{"compound": "orthorhombic ordered AgGa₀.₅Al₀.₅Te₂", "space_group": "#42", "method": "hybrid DFT (HSE06)", "V/N [Å³ per atom]": 31}
{"compound": "tetragonal Br₂Cl₄K₂Ru", "space_group": "#139", "method": "DFT-PBEsol", "V/N [Å³ per atom]": 26}
{"compound": "monoclinic Ni₂PdSn₄", "space_group": "#12", "method": "PET-OMat-S (machine-learned potential)", "V/N [Å³ per atom]": 19}
{"compound": "tetragonal Cl₄Cu₃Li", "space_group": "#121", "method": "DFT-PBEsol", "V/N [Å³ per atom]": 19}
{"compound": "orthorhombic MoNiSi", "space_group": "#62", "method": "r2SCAN+SOC", "V/N [Å³ per atom]": 13}
{"compound": "orthorhombic BaSiSr", "space_group": "#62", "method": "DFT-PBEsol", "V/N [Å³ per atom]": 35}
{"compound": "trigonal O₆Pd₂Ti", "space_group": "#162", "method": "SG4", "V/N [Å³ per atom]": 10}
{"compound": "LaTeO4F", "space_group": "C2/m", "method": "DFT (r2SCAN)", "V/N [Å³ per atom]": 19}
{"compound": "triclinic ordered K₀.₇₅Rb₁.₂₅PdSSe", "space_group": "#1", "method": "DFT (r2SCAN)", "V/N [Å³ per atom]": 27}
{"compound": "monoclinic GeN₂OSi", "space_group": "#9", "method": "DFT (r2SCAN)", "V/N [Å³ per atom]": 13}
{"compound": "tetragonal Fe₂Ge", "space_group": "#139", "method": "MACE-MPA-0 (machine-learned potential)", "V/N [Å³ per atom]": 12}
{"compound": "orthorhombic MoZn₂Zr₃", "space_group": "#65", "method": "AM05", "V/N [Å³ per atom]": 18}
{"compound": "orthorhombic ordered Mg₀.₇₅Hg₀.₂₅Se₀.₅Te₀.₅", "space_group": "#38", "method": "B1WC", "V/N [Å³ per atom]": 30}
{"compound": "wurtzite InAs", "space_group": "P63mc", "method": "HISS", "V/N [Å³ per atom]": 28, "expt.": "InAs (F-43m): volume = 27.79 Å³/atom (diffraction)"}
{"compound": "tetragonal Ba₂GePt₄Sb₃", "space_group": "#115", "method": "DFT-PBEsol", "V/N [Å³ per atom]": 23}
{"compound": "monoclinic Al₃As₃In₂NSb", "space_group": "#8", "method": "DFT (r2SCAN)", "V/N [Å³ per atom]": 23}
{"compound": "Co2Pt2Ni3", "space_group": "I4/mmm", "method": "EAM (force field)", "V/N [Å³ per atom]": 12}
{"compound": "monoclinic CuLa₄PdSn₈", "space_group": "#8", "method": "DFT-PBEsol", "V/N [Å³ per atom]": 26}
{"compound": "Ca2IrRhGa", "space_group": "C2", "method": "DFT-PBEsol", "V/N [Å³ per atom]": 20}
{"compound": "tetragonal RhRuZr₄", "space_group": "#123", "method": "DFT-PBEsol", "V/N [Å³ per atom]": 19}
{"compound": "monoclinic ordered Sn₀.₂₅Si₁.₇₅C", "space_group": "#8", "method": "PET-OMat-S (machine-learned potential)", "V/N [Å³ per atom]": 14}
{"compound": "tetragonal Cl₅Cs₂GeI", "space_group": "#107", "method": "mBEEF", "V/N [Å³ per atom]": 35}
{"compound": "tetragonal ordered Ge₀.₅Si₀.₅O₂", "space_group": "#109", "method": "WC", "V/N [Å³ per atom]": 9}
{"compound": "hexagonal Al₂O₃", "space_group": "#194", "method": "rigid-ion Morse (force field)", "V/N [Å³ per atom]": 9, "expt.": "Al2O3 (R-3c): volume = 8.47 Å³/atom (diffraction)"}
{"compound": "Fe12Si3Ge", "space_group": "Pm-3m", "method": "DFT-PBEsol", "V/N [Å³ per atom]": 11}
{"compound": "tetragonal GeSe₂", "space_group": "#92", "method": "MACE-MPA-0 (machine-learned potential)", "V/N [Å³ per atom]": 28}
{"compound": "tetragonal N₅Ti₂V₂Zr", "space_group": "#139", "method": "DFT (r2SCAN)", "V/N [Å³ per atom]": 10}
{"compound": "cubic AtBa₂NaO₆", "space_group": "#225", "method": "hybrid DFT (HSE06)", "V/N [Å³ per atom]": 15}
{"compound": "orthorhombic Ag₂Al₄Cu", "space_group": "#44", "method": "r2SCAN+D3(BJ)", "V/N [Å³ per atom]": 15}
{"compound": "tetragonal ordered Cs₀.₇₅K₀.₂₅VN₂", "space_group": "#115", "method": "DFT (r2SCAN)", "V/N [Å³ per atom]": 18}
{"compound": "cubic BaCrNbO₆Sr", "space_group": "#216", "method": "LDA+U", "remark": "not the ground state", "V/N [Å³ per atom]": 12}
{"compound": "orthorhombic ordered Hf₁.₅Ti₀.₅NiSi₂", "space_group": "#38", "method": "MACE-MPA-0 (machine-learned potential)", "V/N [Å³ per atom]": 15}